{"compound": "rh-In2O3", "system": "biaxially strained by -1.6% in the (0001) plane", "measured": "In2O3 (R-3c): highest zone-centre phonon = 590 cm⁻¹ (the highest Raman-active mode, of Eg symmetry, at room temperature, by Raman scattering, on a powder)", "method": "PBEsol", "remark": "without LO-TO splitting", "highest-frequency Γ mode without LO–TO splitting [cm-1]": 607}
{"compound": "Ge1 Si1", "space_group": "P3m1, No. 156", "system": "+2% strain applied along the [0001] axis", "measured": "Si0.5Ge0.5 (diamond-type random alloy, Fd-3m): highest zone-centre phonon = 490 cm⁻¹ (film, 300 K, Raman scattering)", "method": "GFN1-xTB (tight binding)", "remark": "without LO-TO splitting", "highest-frequency Γ mode without LO–TO splitting [cm-1]": 429}
{"compound": "B1 N2 Sc1", "space_group": "P-6m2, No. 187", "method": "rev-vdW-DF2", "remark": "without LO-TO splitting", "highest-frequency Γ mode without LO–TO splitting [cm-1]": 950}
{"compound": "N8 Si3 Zr3", "space_group": "R3, No. 146", "method": "SevenNet-l3i5 (machine-learned potential)", "remark": "without LO-TO splitting", "highest-frequency Γ mode without LO–TO splitting [cm-1]": 847}
{"compound": "Ba1 Li1 Nb1 O6 Ti1", "space_group": "F-43m, No. 216", "method": "PBEsol", "remark": "without LO-TO splitting", "highest-frequency Γ mode without LO–TO splitting [cm-1]": 849}
{"compound": "AlBN2", "space_group": "R3m", "system": "+2% biaxial strain in the (0001) plane", "method": "LDA", "remark": "without LO-TO splitting", "highest-frequency Γ mode without LO–TO splitting [cm-1]": 1033}
{"compound": "Ag1 Co2 Ta1", "space_group": "P4/mmm, No. 123", "method": "SevenNet-0 (machine-learned potential)", "remark": "without LO-TO splitting", "highest-frequency Γ mode without LO–TO splitting [cm-1]": 186}
{"compound": "Cd1 Mg2 Te6 Zn3", "space_group": "P3m1, No. 156", "method": "MACE-MPA-0 (machine-learned potential)", "remark": "without LO-TO splitting", "highest-frequency Γ mode without LO–TO splitting [cm-1]": 264}
{"compound": "Pb2HfTiO6", "space_group": "Pmm2", "system": "-0.5% biaxial strain in the (001) plane", "method": "PET-MAD-S 1.6 (machine-learned potential)", "remark": "without LO-TO splitting", "highest-frequency Γ mode without LO–TO splitting [cm-1]": 723}
{"compound": "rhombohedral KNbO3", "system": "-0.5% strain applied along the [11-20] axis", "measured": "unstrained KNbO3 (R3m): highest zone-centre phonon = 600 cm⁻¹ (A1(TO) frequency)", "method": "PBE", "remark": "without LO-TO splitting", "highest-frequency Γ mode without LO–TO splitting [cm-1]": 591}
{"compound": "InGaNAs", "space_group": "R3m", "method": "PET-OMat-S (machine-learned potential)", "remark": "without LO-TO splitting", "highest-frequency Γ mode without LO–TO splitting [cm-1]": 519}
{"compound": "SnSe", "system": "sheet, +2% biaxial strain in its plane", "method": "PET-OMat-S (machine-learned potential)", "remark": "without LO-TO splitting", "highest-frequency Γ mode without LO–TO splitting [cm-1]": 198}
{"compound": "Cl1 I1 K2", "space_group": "R-3m, No. 166", "method": "PBEsol", "remark": "without LO-TO splitting", "highest-frequency Γ mode without LO–TO splitting [cm-1]": 145}
{"compound": "N2 Nb1 Ta1", "space_group": "P-6m2, No. 187", "method": "PET-OMat-S (machine-learned potential)", "remark": "without LO-TO splitting", "highest-frequency Γ mode without LO–TO splitting [cm-1]": 646}
{"compound": "normal spinel NiAl2O4", "measured": "NiAl2O4 (alloy, Fd-3m): highest zone-centre phonon = 748 cm⁻¹ (nanostructure, Raman)", "method": "PET-OMat-S (machine-learned potential)", "remark": "without LO-TO splitting", "highest-frequency Γ mode without LO–TO splitting [cm-1]": 741}
{"compound": "Hf1 O8 Ti1 Zr2", "space_group": "C222, No. 21", "system": "sheared by +3% between the [010] and [100] axes", "method": "PBEsol", "remark": "without LO-TO splitting", "highest-frequency Γ mode without LO–TO splitting [cm-1]": 811}
{"compound": "Ba3ZnP2Se", "space_group": "P4/mmm", "method": "MACE-MPA-0 (machine-learned potential)", "remark": "without LO-TO splitting", "highest-frequency Γ mode without LO–TO splitting [cm-1]": 416}
{"compound": "Li5 Na1 P2", "space_group": "P3m1, No. 156", "method": "PET-OMat-S+D3(BJ) (machine-learned potential)", "remark": "without LO-TO splitting", "highest-frequency Γ mode without LO–TO splitting [cm-1]": 485}
{"compound": "zinc-blende TaN", "space_group": "F-43m", "method": "optB88-vdW", "remark": "without LO-TO splitting", "highest-frequency Γ mode without LO–TO splitting [cm-1]": 362}
{"compound": "hexagonal BN", "system": "+0.8% strain applied along the [11-20] axis", "measured": "unstrained BN (hexagonal, AA' stacking, P63/mmc): highest zone-centre phonon = 1366 cm⁻¹ (Raman spectroscopy)", "method": "rev-vdW-DF2", "remark": "without LO-TO splitting", "highest-frequency Γ mode without LO–TO splitting [cm-1]": 1335}
{"compound": "spinel CdCr2S4", "space_group": "Fd-3m", "system": "+1.5% biaxial strain in the (001) plane", "measured": "unstrained CdCr2S4 (cubic spinel, Fd-3m): highest zone-centre phonon = 396 cm⁻¹ (single crystal, Raman scattering)", "method": "PBE", "remark": "without LO-TO splitting", "highest-frequency Γ mode without LO–TO splitting [cm-1]": 360}
{"compound": "PtCuAl", "space_group": "P3m1", "system": "at 9 GPa", "method": "r2SCAN", "remark": "without LO-TO splitting", "highest-frequency Γ mode without LO–TO splitting [cm-1]": 381}
{"compound": "wurtzite GaAs", "measured": "GaAs (P63mc): highest zone-centre phonon = 267 cm⁻¹ (nanostructure, Raman scattering at room temperature)", "method": "PBE", "remark": "without LO-TO splitting", "highest-frequency Γ mode without LO–TO splitting [cm-1]": 253}
{"compound": "Ge2 Pb1 Sn1", "space_group": "Pmm2, No. 25", "system": "(100) biaxial strain, ε∥ = -2.4%, ε⊥ = 0", "method": "PET-OMAD-S (machine-learned potential)", "remark": "without LO-TO splitting", "highest-frequency Γ mode without LO–TO splitting [cm-1]": 240}
{"compound": "O6 Sn2 Ti1 Zr1", "space_group": "P4mm, No. 99", "method": "SevenNet-l3i5 (machine-learned potential)", "remark": "without LO-TO splitting", "highest-frequency Γ mode without LO–TO splitting [cm-1]": 870}
{"compound": "Bi1 O4 Sb1", "space_group": "Cmmm, No. 65", "system": "under 8 GPa pressure", "measured": "Bi1 O4 Sb1 (C2/c) at ambient pressure: highest zone-centre phonon = 783 cm⁻¹ (powder, Raman)", "method": "SevenNet-l3i5+D3(BJ) (machine-learned potential)", "remark": "without LO-TO splitting", "highest-frequency Γ mode without LO–TO splitting [cm-1]": 730}
{"compound": "Cd2ZnSeTe2", "space_group": "P3m1", "system": "+1.5% biaxial strain in the (0001) plane", "method": "PBEsol", "remark": "without LO-TO splitting", "highest-frequency Γ mode without LO–TO splitting [cm-1]": 188}
{"compound": "Al4 As3 Sb1", "space_group": "R3m, No. 160", "system": "biaxially strained by -1% in the (0001) plane", "method": "PBE", "remark": "without LO-TO splitting", "highest-frequency Γ mode without LO–TO splitting [cm-1]": 370}
{"compound": "In1 Te1", "space_group": "Fm-3m, No. 225", "system": "biaxially strained by +1% in the (001) plane", "method": "PBE", "remark": "without LO-TO splitting", "highest-frequency Γ mode without LO–TO splitting [cm-1]": 88}
{"compound": "Ge5 Si1", "space_group": "P3m1, No. 156", "system": "under 1 GPa pressure", "method": "PBE", "remark": "without LO-TO splitting", "highest-frequency Γ mode without LO–TO splitting [cm-1]": 385}
{"compound": "YNbO4", "space_group": "P-4m2", "measured": "YNbO4 (M fergusonite (monoclinic), C2/c): highest zone-centre phonon = 832 cm⁻¹ (Raman-active modes only, Raman spectroscopy)", "method": "optB88-vdW", "remark": "without LO-TO splitting", "highest-frequency Γ mode without LO–TO splitting [cm-1]": 634}
{"compound": "Al1 Ga5 N6", "space_group": "R3, No. 146", "method": "MACE-MPA-0 (machine-learned potential)", "remark": "without LO-TO splitting", "highest-frequency Γ mode without LO–TO splitting [cm-1]": 671}